Simulation summary

Within DFT (PBEsol), Hf2Ti2VN5 (space group I4/mmm) (at 4 GPa) is found to have a lattice parameter along the a axis of 3.049 Å, a c lattice constant of 21.43 Å, a density ρ of 9.564 g cm⁻³, a ⟨dNN⟩ of 2.067 Å, a shortest Hf nearest-neighbour distance of 2.144 Å and a largest Hf–ligand distance in the first coordination shell of 2.304 Å.

Experiment gives SrTiO3 (Pm-3m) an electron mass of 1.8 mₑ (roughly, a density-of-states mass, at light doping, below 9 K, from the electronic specific heat, on Nb-doped single crystals). strontium titanate (space group P4mm, #99) ((001) biaxial strain, ε = +1.6%) was studied in DFT (PBE), where its average electron effective mass equals 0.58 m_0.